First-principles data

Calculations on lanthanum oxychloride [P4/nmm] (fixed YOCl cell) with DFT (r2SCAN) yield a calculated minimum direct band gap of 3.963 eV.
With r2SCAN+D3(BJ), we obtain for Al2 O6 Si1 Zn1 [I4/m] a calculated minimum direct band gap of 2.668 eV.
With DFT (r2SCAN), we obtain for ordered Ga0.25Al0.75N [P3m1] a calculated minimum direct band gap of 3.850 eV. In the lab, Ga0.25Al0.75N (alloy, wurtzite, P63mc) shows a band gap of 5.25 eV (film, 300 K, deep-UV photoluminescence).
With GW (G0W0@PBE), we obtain for InGaN2 [P3m1] a calculated minimum direct band gap of 0.769 eV. Experiment gives In0.5Ga0.5N (alloy, wurtzite, P63mc) a band gap of 1.75 eV (film, 295 K, optical absorption).
With HSE06@PBE, we obtain for ordered Cd0.5Zn0.5Te [P-4m2] (uniaxially strained by -0.8% along [001]) a calculated minimum direct band gap of 1.474 eV.
With HSEsol, we obtain for Ge1 O8 Zr3 [C222] (fixed HfZr3O8 cell) a calculated minimum direct band gap of 4.770 eV.
Calculations on ordered In0.4Sc0.2Al0.4N [R3m] with DFT (r2SCAN) yield a calculated minimum direct band gap of 1.431 eV.
Calculations on ordered In0.25Al0.75N [Cm] (uniaxial [001] strain of +1%, laterally clamped) with DFT-PBEsol yield a calculated minimum direct band gap of 2.149 eV.
Calculations on hexagonal lithium phosphide [P63/mmc] ((11-20) in-plane biaxial strain of +1%) with GW (G0W0@PBE) yield a calculated minimum direct band gap of 2.921 eV.
With BLYP, we obtain for ordered AlAs0.75Sb0.25 [Cm] a calculated minimum direct band gap of 1.103 eV.
With rSCAN, we obtain for ordered Ge2.5Si0.5N4 [R-3m] (uniaxially strained by -2.4% along [1-100]) a calculated minimum direct band gap of 2.479 eV.
Calculations on paraelectric lithium niobate [R-3c] with HSE06@PBE yield a calculated minimum direct band gap of 4.616 eV. Experimentally, LiNbO3 (R3c) has a smallest direct gap of 4.3 eV (single crystal, 298 K, direct transition).
Calculations on SnSi7C8 [Cm] (+3% shear strain between [001] and [010]) with HSE06@PBE yield a calculated minimum direct band gap of 2.604 eV.
Calculations on SnGeO4 [Pmn21] with HSE06@PBE yield a calculated minimum direct band gap of 2.790 eV.
Calculations on Al3PAs2 [P3m1] (+0.5% biaxial strain in the (0001) plane) with PBE+D3(BJ) yield a calculated minimum direct band gap of 2.146 eV.
With DFT-PBE, we obtain for wurtzite cadmium sulfide (uniaxially strained by -2.4% along [0001]) a calculated minimum direct band gap of 1.257 eV. Measurements on unstrained CdS (greenockite, P63mc) find a band gap of 2.4 eV.
Calculations on Na2SbNO6 [R32] with PBEsol+U yield a calculated minimum direct band gap of 2.138 eV.
Calculations on wurtzite CdTe [P63mc] with r2SCAN0 yield a calculated minimum direct band gap of 2.616 eV. Measurements on CdTe (P63mc) find a band gap of 1.47 eV (film, UV-Vis absorption).
With DFT (r2SCAN), we obtain for a nanosheet of GST124 a calculated minimum direct band gap of 0.918 eV.
Calculations on GeSi3 [R3] with DFT (LDA) yield a calculated minimum direct band gap of 0.658 eV.
With DFT (LDA), we obtain for a nanosheet of Bi1 Sb3 Te6 (+1.5% in-plane biaxial strain) a calculated minimum direct band gap of 0.906 eV.
Calculations on ordered Rb2K0.5Na0.5AuO [P4/mmm] ((001) in-plane biaxial strain of -1.5%) with HSE03 yield a calculated minimum direct band gap of 1.174 eV.
With DFT-PBEsol, we obtain for a sheet of InSe a calculated minimum direct band gap of 1.771 eV.
With GFN1-xTB (tight binding), we obtain for ordered WS0.75Se1.25 [P3m1] ((0001) in-plane biaxial strain of -1%) a calculated minimum direct band gap of 1.718 eV.